Simulation summary

Task: estimate the r2SCAN result for Tl2Cu2SnS4 in Ibam, no. 72.
Answer: a-axis length 5.290 Å, unit-cell parameter b 11.503 Å and lattice parameter c 13.614 Å
Measurements on Tl2Cu2SnS4 (Ibam) find a = 5.379, b = 11.268, c = 13.413 Å (175 K, diffraction, on the paper's own axes).

Task: estimate the HSE06 result for CuF in F-43m, no. 216.
Answer: a-axis length 4.871 Å

Q: What does HSE06 give for Cs2TeI6 in Fm-3m, no. 225?
A: The a-axis length is 12.004 Å.
Measurements on it find a = 11.7 Å (K2PtCl6 type, X-ray powder diffraction).

Task: estimate the vdW-DF2 result for A15 Cr3Ir.
Answer: a-axis length 4.780 Å
In the lab, it shows a = 4.681 Å (298 K, powder X-ray diffractometry).